PBEsol predicts that monoclinic Ti2ZrHfSi4 [#6] (+3% uniaxial strain along [010]) has a maximum first-shell Si–neighbour separation r_max of 2.825 Å and a mean strain normal to the load axis of -0.814 %.
PBE gives orthorhombic SnGeHfSiO8 [#44] a hole conductivity effective mass (directional harmonic mean) of 1.597 m₀.
r²SCAN gives NbWSi4 [Amm2] (-1.2% biaxial strain in the (010) plane) a lattice constant a of 4.000 Å, a lattice parameter b of 3.337 Å, a c-axis lattice parameter of 12.62 Å, a mass density of 7.668 g cm⁻³, an average nearest-neighbour interatomic distance of 2.576 Å and a d_min(Si–first shell) of 2.544 Å.
PET-MAD-S 1.6 (machine-learned potential) predicts that trigonal Al5CuNiPt2 [#156] (-1.5% uniaxial strain along [0001]) has a total energy per atom referenced to zero strain of 1.187 meV/atom and a uniaxial stress σ (positive in tension) of -1.525 GPa.
PBEsol predicts that orthorhombic Ca2K3SbO6 [#70] (+3.38% shear strain between [001] and [010]) has a total energy per atom referenced to zero strain of 2.194 meV/atom and a shear stress τ of 1.398 GPa.
PBE+D4 gives monoclinic CuNaH2O2 [#5] a hole conductivity effective mass (directional harmonic mean) of 2.748 m₀.
PBE gives Nb5N6 [P63/mcm] (-2% biaxial strain in the (11-20) plane) (remark: doubtful) an electronic density of states near the Fermi level (within about 0.4 eV) of 0.276 states/eV per atom.
MACE-MPA-0 (machine-learned potential) predicts that rutile-type VF2 (+0.5% biaxial strain in the (001) plane) (remark: without LO-TO splitting) has an ω_max(Γ) of 420 cm^-1.
MACE-MPA-0+D3(BJ) (machine-learned potential) predicts that trigonal AlInScN3 [#156] has a Hill shear modulus of 120.6 GPa, a VRH Young's modulus of 306.1 GPa, a second-order elastic constant C11 of 400.5 GPa, a second-order elastic constant C12 of 154.5 GPa, a second-order elastic constant C13 of 115.4 GPa and a second-order elastic constant C33 of 420.8 GPa.
HSE06@PBE predicts that WMo3S5Se3 [Pm] (+2% uniaxial strain along [010]) has a calculated min. direct gap of 1.773 eV.
PET-MAD-S 1.6 (machine-learned potential) predicts that BaAl4 [I4/mmm] (+4.5% biaxial strain in the (001) plane) has a total energy per atom referenced to zero strain of 25.87 meV/atom and a mean in-plane stress (negative in compression) of 3.721 GPa.
vdW-DF-C09 gives orthorhombic Si4GeSn3 [#35] (+1.6% biaxial strain in the (001) plane) a calculated electronic band gap of 0.00 eV.
GLLB-SC predicts that monoclinic CuLi2TeS3I [#8] (+2% biaxial strain in the (010) plane) has an electron effective mass m* of 0.43 m₀.
PBEsol predicts that Cr3Si-type Nb3Si (at 8 GPa) has an electronic density of states near the Fermi level (within about 0.2 eV) of 1.214 states/eV per atom.
LAK gives orthorhombic Nb4CN3 [#65] (+1.5% shear strain between [001] and [100]) an electronic density of states near the Fermi level (within about 0.2 eV) of 0.363 states/eV per atom.
HSE06@PBE predicts that an atomically thin sheet of GeSb2Se4 has a calculated min. direct gap of 0.769 eV.
PBEsol gives monoclinic Al5NiTi2 [#3] an electronic density of states near the Fermi level (within about 0.2 eV) of 0.612 states/eV per atom.
PBEsol predicts that orthorhombic Cu4AuPd3 [#25] (-2% uniaxial strain along [001]) has a total energy per atom referenced to zero strain of 2.991 meV/atom.
LDA gives LiAuF6 [R-3] (+1.6% biaxial strain in the (0001) plane, other dimensions held) (remark: without LO-TO splitting) an ω_max(Γ) of 619 cm^-1.
LDA gives rhombohedral FeSc2NaO6 [#148] (remark: doubtful) an electron effective mass m* of 2.67 m₀.
CHGNet 0.3.0 (machine-learned potential) predicts that orthorhombic GeWO5 [#51] (remark: without LO-TO splitting) has an ω_max(Γ) of 747 cm^-1.
PBEsol gives nitratine (NaNO3) (remark: without LO-TO splitting) an ω_max(Γ) of 1412 cm^-1. When NaNO3 (R-3c) is measured, the highest zone-centre phonon is 1384 cm⁻¹ (powder, film, micro-Raman).
PBEsol gives orthorhombic MgB2Ge2 [#58] a lowest optical phonon frequency at Γ (imaginary shown as negative) of 78.27 cm^-1.
r2SCAN+rVV10 predicts that tetragonal TaSi2 [#139] has an incompressibility of 194 GPa. Measurements on TaSi2 (P6422) find a bulk modulus of 192.5 GPa (295 K, resonant ultrasound spectroscopy).
SCAN predicts that tetragonal Ru6NbTa [#123] (+1.5% uniaxial strain along [100], other dimensions held) has an electronic density of states near the Fermi level (within about 0.2 eV) of 1.134 states/eV per atom.
PBE gives tetragonal Hf2SiN4 [#122] a lattice constant a of 7.259 Å, a c-axis lattice parameter of 6.609 Å, a mass density of 8.413 g cm⁻³, an average nearest-neighbour interatomic distance of 1.845 Å, a d_min(Si–first shell) of 1.754 Å and a maximum first-shell Si–neighbour separation r_max of 1.754 Å.
LDA gives monoclinic Na2H2OS [#6] a d_min(O–first shell) of 0.978 Å and a maximum first-shell O–neighbour separation r_max of 0.978 Å.
PBEsol+D3 predicts that 3C-GaP (-1.2% biaxial strain in the (001) plane) has an electron effective mass m* of 0.32 m₀. As measured, GaP (F-43m) has an electron mass of 0.25 m_e (n-type, cyclotron mass, B along [100], pulsed-field cyclotron resonance).
r²SCAN gives monoclinic SbFe7O12 [#8] a highest spin magnetic moment among all atomic sites of 4.070 μ_B.
MACE-MPA-0 (machine-learned potential) predicts that hexagonal GaVP [#189] has an E_form of -0.28 eV/atom.
PET-OMat-S (machine-learned potential) predicts that HfSnS3O [Cm] (+1.2% uniaxial strain along [010]) has a total energy per atom referenced to zero strain of 1.016 meV/atom and a uniaxial stress σ (positive in tension) of 1.290 GPa.
MACE-MPA-0 (machine-learned potential) gives trigonal ScLu2LaO6 [#156] an average volume per atom of 13.3 A^3/atom.